Compound; Space group; Case; Functional; Result; observed
Hf₃S₂Se₂Te₂; -; P dopant on a Te site in a sheet, 1 in 6; PBEsol; substitution energy 0.67 eV; -
orthorhombic MgZnGeO₄; No. 74; Cu dopant on a Zn site, 1 in 4; r²SCAN; "unit-cell parameter a 5.845 Å; b 5.948 Å; c-axis lattice parameter 8.198 Å; mean distance between the dopant and its 6 nearest neighbours 2.082 Å; relative variation of the volume per atom -0.156 %"; -
HfNbN2; P-6m2; (11-20) surface, 7.6 Å film; PET-OMat-S (machine-learned potential); surface energy 2.10 J/m^2; -
zinc-blende GaN(110) surface; No. 216; 6.3 Å film; LDA; CBM depth below vacuum 4.38 eV; GaN (P63mc): electron affinity = 4.1 eV (n-type)
chalcopyrite CdSnP₂; -; -; RPBE; average volume per atom 27.0 Å³ per atom; -
bct Sn; No. 139; neutral vacancy, 32-atom cell, from the pure elements; PET-MAD-S 1.6 (machine-learned potential); defect formation energy 0.28 eV; Sn (I41/amd): vacancy formation energy = 0.54 eV (by Doppler broadening of positron annihilation)
orthorhombic MgZn₂O₃; No. 44; under +1% of biaxial strain in the (100) plane ({110} on the underlying cubic axes); BLYP; "calculated widest gap in the density of states around EF 1.600 eV; calculated E_LUMO − E_HOMO 1.600 eV"; MgZn2O3 (alloy, P63mc): band gap = 3.99 eV (film, optical transmission)
rhombohedral NiPd(11-20) surface; No. 166; 5.3 Å film; LDA; magnetic moment 0.57 μB/atom; -
Ga2AsP; Cm; (010) surface, 5.9 Å film; LDA; ionization potential (IP) 5.67 eV; -
orthorhombic TiNbSi₄(010) surface; No. 38; 7.0 Å film; SevenNet-0 (machine-learned potential); surface energy 1.59 J/m^2; -
orthorhombic Si₃GeSn₂(100) surface; No. 44; 8.2 Å film, hydrogen-capped; r²SCAN; CBM depth below vacuum 3.71 eV; -
monoclinic LaY₅Ta₂O₁₄; No. 12; -; HSE06@PBE; calculated bandgap energy 5.47 eV; -